First-principles data

1. titanium (#191): PET-OMat-S (machine-learned potential) mean atomic volume 17 Å³/atom; vs experiment: Ti (P63/mmc): volume 17.66 Å³/atom (diffraction)
2. ZnSr2S3 (#62): PET-OMAD-S (machine-learned potential) mean atomic volume 23 Å³/atom
3. TaAg2KS4 (#121): PET-OMAD-S (machine-learned potential) (remark: doubtful: it relaxed to a cell whose proportions differ from the given one's by over 8%) mean atomic volume 24 Å³/atom
4. Ga3V (#223): SevenNet-l3i5 (machine-learned potential) (remark: not the ground state) mean atomic volume 16 Å³/atom